Computed values

rhombohedral gallium aluminum oxide GaAlO3 (R3c), pressurized to 2.5 GPa by DFT-PBEsol => length of lattice vector a 4.872 Å, lattice constant c 13.14 Å, density 5.337 g/cm3, average nearest-neighbour interatomic distance 1.878 Å, shortest Ga–neighbor distance in the first coordination shell 1.909 Å, maximum distance from Ga to its first-shell neighbors 2.084 Å
KYNb2O6 (P4/mmm) by MACE-MPA-0 (machine-learned potential) => c44 40.96 GPa, isotropic Poisson ratio (VRH) 0.339, vL (polycrystal) 7.143 km s⁻¹, vt (polycrystal) 3.525 km s⁻¹, Debye temperature ΘD from the average sound velocity 497.9 K
rhombohedral lithium vanadium oxide Li8VO6 (R-3) by DFT-r2SCAN (remark: doubtful: it includes the strain energy of another functional's geometry) => ΔHf -2.19 eV atom⁻¹
tetragonal intermetallic MnFe3Pd2Pt2 (P4mm) by PET-OMat-S (machine-learned potential) (remark: without LO-TO splitting) => top zone-centre optical mode 244 cm⁻¹
monoclinic tantalum niobium vanadium oxide Ta2NbVO10 (Pm), pressurized to 3 GPa by DFT-PBE => cell volume per atom 13.5 Å³ per atom
tetragonal Cd6S5Se (P-4m2) by PBE+D3(BJ) => calculated minimum direct band gap 0.929 eV
monoclinic GeSiSn2 (Pm), +3.6% [010]/[100] shear strain by GFN1-xTB (tight binding) => elastic strain energy -0.696 meV atom⁻¹, tangential stress 0.514 GPa
monoclinic BiSbTe3 (C2/m) by PBE+D3(BJ) => ΔHf -0.13 eV atom⁻¹
tetragonal strontium tin oxide Sr2SnO4 (I4/mmm), cell parameters taken from Sr2TiO4 by r²SCANh => calculated band-gap energy 5.44 eV; vs measured: unstrained Sr2SnO4 (Cmce): optical gap = 4.6 eV (roughly, at an unstated temperature, by optical absorption)
hexagonal tungsten molybdenum sulfide WMoS4 (P-6m2), (0001) in-plane biaxial strain of -1.2% by LDA (VWN) => calculated band-gap energy 0.76 eV; vs measured: unstrained WMoS4 (alloy, P63/mmc): band gap = 1.4 eV (photoluminescence at ambient conditions)
cubic AsGa4Sb3 (P-43m) by DFT-PBEsol => length of lattice vector a 6.002 Å, density 5.524 g/cm3, average nearest-neighbour interatomic distance 2.553 Å
hexagonal CCr2O (P-6m2) by MS2 (remark: doubtful: it includes the strain energy of another functional's geometry) => ΔHf -0.50 eV atom⁻¹
rhombohedral AsNaO4V (R-3) by PBE+U => ΔHf -2.03 eV atom⁻¹
monoclinic gold gallium iodide AuGaI4 (C2/m), pressurized to 3 GPa by PBE+D3(BJ) => length of lattice vector a 13.24 Å, lattice constant b 3.974 Å, lattice constant c 7.149 Å, density 7.186 g/cm3
monoclinic aluminum zirconium oxide Al2Zr2O7 (C2/m) by DFT-PBEsol => cell volume per atom 12.3 Å³ per atom
monoclinic MnO6Se2 (P21/c), uniaxial strain ∥ [001]: +3%, transverse dimensions constant by DFT-PBEsol => electron effective mass m* 1.67 m0